Calculated properties

CaCu2Sn2 (space group C2/m), -1.5% uniaxial strain along [001]; PBEsol (remark: without LO-TO splitting); top zone-centre optical mode 227 1/cm
HfSSe (space group P63mc, no. 186); optB88-vdW (remark: without LO-TO splitting); top zone-centre optical mode 308 1/cm
orthorhombic Sb2Se3 (space group Pnma); rVV10 (remark: without LO-TO splitting); top zone-centre optical mode 206 1/cm [lab value: highest zone-centre phonon 213 cm⁻¹ (at 300 K, by Raman spectroscopy, on a single crystal)]
TiNbSi (space group Fmmm, no. 69); PBEsol (remark: without LO-TO splitting); top zone-centre optical mode 439 1/cm
Al3BP4 (space group P-4m2, no. 115); PBEsol (remark: without LO-TO splitting); top zone-centre optical mode 627 1/cm
In2PAs (space group R3m), +1% biaxial strain in the (0001) plane; r²SCAN (remark: without LO-TO splitting); top zone-centre optical mode 322 1/cm
NbTlO4 (space group Pnc2, no. 30); SevenNet-l3i5 (machine-learned potential) (remark: without LO-TO splitting); top zone-centre optical mode 774 1/cm
SnFe4Y2Si3 (space group Amm2, no. 38); PBEsol (remark: doubtful: it relaxed to a cell whose proportions differ from the given one's by over 8%; without LO-TO splitting); top zone-centre optical mode 429 1/cm